Ag2FeMn3O8 in Pmc21; PBE+U; net magnetization: 1.1 Bohr magnetons per atom
orthorhombic BrCsI₅RbSi in Imm2, no. 44; GLLB-SC (remark: doubtful); directionally averaged hole effective mass (harmonic mean): 0.911 m₀
GaSb; r2SCAN+D3(BJ); VRH shear modulus G: 32.33 GPa; polycrystalline Young's modulus (Hill): 80.96 GPa; elastic stiffness constant C11: 85.62 GPa; elastic stiffness constant C12: 38.92 GPa; elastic stiffness constant C44: 40.19 GPa; vs observed: shear modulus 34.2 GPa (isotropic average of measured elastic constants), Young's modulus 88 GPa (zincblende, isotropic polycrystal average), C11 88.34 GPa (single crystal, 300 K), C12 41.2 GPa (302 K, ultrasonic pulse-echo), C44 43.16 GPa (298 K, ultrasonic wave velocities)
α-NaS; DFT-r2SCAN (remark: doubtful: it includes the strain energy of another functional's geometry); ΔE relative to P63/mmc: 2.03 meV per atom
Ga5AlN6 in R3; GFN1-xTB (tight binding); elastic stiffness constant C44: 41.65 GPa; Poisson's ratio from the Hill-averaged bulk and shear moduli: 0.274; Vickers hardness (empirical model): 7.848 GPa; longitudinal sound velocity vl (polycrystalline): 5.806 km s⁻¹; transverse sound velocity vt of the polycrystalline aggregate: 3.240 km s⁻¹; Debye temperature derived from elastic moduli: 458.6 K
rhombohedral Mg₂SSe in R3̄m, no. 166, biaxial ε∥ = -2.4%, (112̄0) plane; DFT-PBEsol; directionally averaged hole effective mass (harmonic mean): 0.395 m₀; strain energy Es: 10.76 meV per atom; average in-plane stress (σxx + σyy)/2 (tensile > 0): -3.956 GPa
tetragonal S₃W in P4/ncc, no. 130; DFT-PBEsol; CBM effective mass: 0.39 m₀
trigonal AlGa₂N₃ in P3m1, no. 156, biaxial ε∥ = +3%, (0001) plane; DFT-PBEsol; unit cell dimension a: 3.247 Å; c-axis length: 7.626 Å; mass density: 4.973 g/cm³; mean distance to the closest neighbouring atom: 1.935 Å; shortest center-to-vertex distance in the N coordination polyhedron: 1.893 Å; maximum distance from N to its first-shell neighbors: 1.978 Å